Calculated properties

Formula, Symmetry, Case, Method, Remark, Result, experimental value
Ta, Im-3m, -, DFT-LDA, -, elastic modulus C44 75.43 GPa; Poisson's ratio (Hill) 0.353; vL (polycrystal) 4.250 km/s; transverse sound velocity vt of the polycrystalline aggregate 2.025 km/s; Debye temperature from elastic wave velocities 262.7 K, "C44 82.5 GPa (single crystal), Poisson's ratio 0.35 (annealed), longitudinal speed of sound 4159 m/s, or 4.159 km/s (293 K), transverse speed of sound 2036 m/s (293 K), Debye temperature 240 K (compiled low-temperature limit)"
TaTiW2, "P-3m1, trigonal", -, EAM (force field), -, average volume per atom 17 A^3/atom, -
D022 tantalum trialuminide, -, under uniaxial strain of +2% in the [001] direction, GGA-PBE, -, average volume per atom 16 A^3/atom, "unstrained TaAl3 (I4/mmm): volume 15.75 Å³/atom (293 K, diffraction)"
Cd2SeTe2Zn, "P3m1, trigonal", (0001) in-plane biaxial strain of -0.75%, GGA-PBEsol, without LO-TO splitting, top zone-centre optical mode 191 cm^-1, -
ordered WS0.5SeTe0.5, "Cm, monoclinic", "[001], [010] shear strain component = +2.4%", MACE-MPA-0+D3(BJ) (machine-learned potential), -, energy relative to the unstrained structure 2.563 meV atom⁻¹; shear stress 1.616 GPa, -
hcp Ni, P63/mmc, -, MEAM (force field), -, average volume per atom 11 A^3/atom, "Ni (Fm-3m): volume 10.94 Å³/atom (293 K, diffraction)"
MoN2Zr, "P-3m1, trigonal", -, PET-OMat-S (machine-learned potential), -, bulk elastic modulus 259 GPa, -
Na3LiBrCl3, Imm2, -, SevenNet-l3i5+D3(BJ) (machine-learned potential), -, maximum phonon frequency at Γ (simulation cell) 381.4 cm^-1; ΔE vs. R3m order 1.502 meV atom⁻¹, -
Cl8LaTa, "P2, monoclinic", -, PBE+D3(BJ), doubtful, CBM effective mass 2.94 m_e, -
CSi7, "Pm, monoclinic", under uniaxial strain of -4.5% in the [100] direction, GGA-PBEsol, -, density of states N(E) averaged over approximately EF ± 0.2 eV 0.098 states/eV per atom, -
SnSi3, R3m, +1.5% biaxial strain in the (0001) plane, GGA-PBEsol, -, energy relative to the unstrained structure 5.453 meV atom⁻¹; mean in-plane stress (negative in compression) 2.398 GPa, -
Bi2IO4Pr, "P4/mmm, tetragonal", P = 4 GPa, GGA-PBEsol, -, average volume per atom 17 A^3/atom, Bi2IO4Pr (P4/mmm) at ambient pressure: volume 18.94 Å³/atom (diffraction)
potassium trifluorocobaltate(II), "P4/mmm, tetragonal", P = 4.5 GPa, r²SCAN, -, magnetic moment per atom 0.0 μB per atom, -
Na2LiNi3O6, P-1, -4.5% biaxial strain in the (010) plane, GGA-PBEsol, -, length of lattice vector a 2.850 Å; lattice constant b 6.247 Å; unit-cell parameter c 6.316 Å; density 5.077 g/cm³; mean nearest-neighbour distance 1.928 Å; minimum first-shell coordination distance d_min of Na 2.122 Å, -
bismuth oxyselenide, "I4/mmm, tetragonal", under uniaxial strain of -1.5% in the [001] direction, GGA-PBE, -, mean ε_trans 0.278 %, -
TiAl, Cmmm, -, PET-OMAD-S (machine-learned potential), -, softest optical mode frequency at q = 0 (negative if unstable) 267.5 cm^-1, -
wurtzite gallium(III) antimonide, "P6_3mc, hexagonal", -, PW91, -, average volume per atom 30 A^3/atom, -
As, Pm-3m, -, WC, doubtful, density of states N(E) averaged over approximately EF ± 0.2 eV 0.424 states/eV per atom, -
CuZnS2, P-4m2, -, GGA-PBE, -, average volume per atom 19 A^3/atom, -
CGeSn2, "P-4m2, tetragonal", -, PW91+SOC, -, total DOS at the Fermi energy 0.114 states/eV per atom, -
H4NF, P63mc, -, PET-MAD-S 1.6 (machine-learned potential), -, elastic modulus C44 4.44 GPa; Poisson's ratio (Hill) 0.423; vL (polycrystal) 6.178 km/s; transverse sound velocity vt of the polycrystalline aggregate 2.255 km/s; Debye temperature from elastic wave velocities 353.4 K, -
Br2CrMnS2, -, "ultrathin sheet, lattice parameters set to CoCrS2Br2 values", AM05, -, vacuum work function 4.9 eV, -
CuSe2Zn, "Pmc2_1, orthorhombic", -, SevenNet-l3i5 (machine-learned potential), -, softest optical mode frequency at q = 0 (negative if unstable) 47.41 cm^-1, -
LiBiTiSnO6, R3, +0.75% uniaxial strain along [11-20], r²SCAN, doubtful, orientationally averaged effective hole mass (harmonic average) 2.618 m_e, -
BeS2Zn, "R3m, rhombohedral", (0001) in-plane biaxial strain of +1%, GGA-PBEsol, -, static dielectric constant κ 8, -
ordered Ba0.5Sr0.5TiO3, "P4/mmm, tetragonal", -, rigid-ion Morse (force field), without LO-TO splitting, top zone-centre optical mode 714 cm^-1, -
CHfMoN, "P3m1, trigonal", "-3.6% (0001) biaxial strain, out-of-plane dimension fixed", GGA-PBEsol, -, density of states N(E) averaged over approximately EF ± 0.2 eV 0.624 states/eV per atom; avg. Fermi velocity vF 3.494 10⁵ m/s; energy relative to the unstrained structure 56.99 meV atom⁻¹; mean in-plane stress (negative in compression) -24.48 GPa, -
Ag4In7Sn, "P-43m, cubic", -, GGA-PBE, -, density of states N(E) averaged over approximately EF ± 0.4 eV 0.397 states/eV per atom, -
ordered Cd0.5Zn0.5Te, "P3m1, trigonal", (0001) in-plane biaxial strain of +1%, GGA-PBE, -, orientationally averaged effective hole mass (harmonic average) 0.177 m_e; energy relative to the unstrained structure 1.360 meV atom⁻¹; mean in-plane stress (negative in compression) 0.732 GPa, -
ordered In0.4Al0.6P, "Imm2, orthorhombic", (100) in-plane biaxial strain of -2%, GFN1-xTB (tight binding), -, energy relative to the unstrained structure 7.763 meV atom⁻¹; mean in-plane stress (negative in compression) -2.696 GPa, -
BiLi2O4Sb, "Pmma, orthorhombic", -, GGA-PBE, -, density 6.183 g/cm³; mean nearest-neighbour distance 2.144 Å; length of lattice vector a 4.497 Å; lattice constant b 4.326 Å; unit-cell parameter c 11.28 Å; average nearest-neighbor distance at the 6-coordinate O site 2.359 Å, -
MgMnTe2, "P3m1, trigonal", -, PBE0, not the ground state, theoretical band gap Eg 3.1 eV, -